Simulation summary

compound	symmetry	case	functional	result	experimental value
hexagonal Ga1 Mg2 Rh1	#194	-	r2SCAN+rVV10	formation energy -0.47 eV/atom	-
BaB8C2N6	Pnnm	-	r2SCAN meta-GGA	magnetic moment 0.00 μB/atom	-
tetragonal Ba2 Ge4 K1 Li1 Te1	#111	-	r2SCAN+rVV10	volume 33.0 Å³/atom	-
V3O7	Pmmn	-	r2SCAN meta-GGA	calculated least direct gap 0.55 eV	-
orthorhombic Cs2 Pt1 Te3	#63	-	r2SCAN+rVV10	magnetic moment 0.00 μB/atom	-
triclinic S2 Sc1	#2	-	the study of doping limits (r2SCAN, against HSE06's band edges)	p-type doping limit above the valence-band top 0.02 eV; n-type doping limit below the conduction-band bottom 0.98 eV	-
pyrochlore iridate Sm$_2$Ir$_2$O$_7$	-	-	r2SCAN meta-GGA	volume 12.4 Å³/atom	-
SnNbS2	P21/c	-	r2SCAN+rVV10	density 5.47 g/cm³; energy above competing phases 73 meV/atom; cohesive energy 5.04 eV/atom; states at Fermi level 0.50 per eV per atom	SnNbS2 (P63/mmc): density = 5.51 g/cm³ (X-ray density, X-ray powder diffraction)
Bi4O7	P-1	-	r2SCAN meta-GGA	bulk modulus 79 GPa	bulk modulus = 101 GPa (synchrotron powder XRD in a diamond anvil cell)
monoclinic Mo1 Na1 O6 Ta1	#15	-	HSE06 hybrid DFT	calculated least direct gap 3.51 eV; calculated band gap with spin-orbit coupling 3.49 eV; density 5.12 g/cm³; energy above competing phases 19 meV/atom	-
monoclinic F2 Ge4 Se7	#5	(001) surface plane	r2SCAN+rVV10	semilocal electron affinity 5.36 eV; semilocal ionisation energy 7.26 eV	-
tetragonal Ag2 Al1 B1 Be2 Cd2 S8	#81	-	HSE06 hybrid DFT	calculated band gap 3.08 eV	-
ZnSc2Se4	P63mc	-	r2SCAN meta-GGA	volume 23.8 Å³/atom	-
Ge7Si8TeS32	P2	-	r2SCANh	magnetic moment 0.00 μB/atom	-
monoclinic Bi2 Co1 Ir1 Se2	#4	-	r2SCAN+rVV10	formation energy -0.22 eV/atom	-
trigonal C1 F35 O1 P7 S1	#156	-	r2SCAN+rVV10	density 2.59 g/cm³; energy above competing phases 16 meV/atom; cohesive energy 4.21 eV/atom	-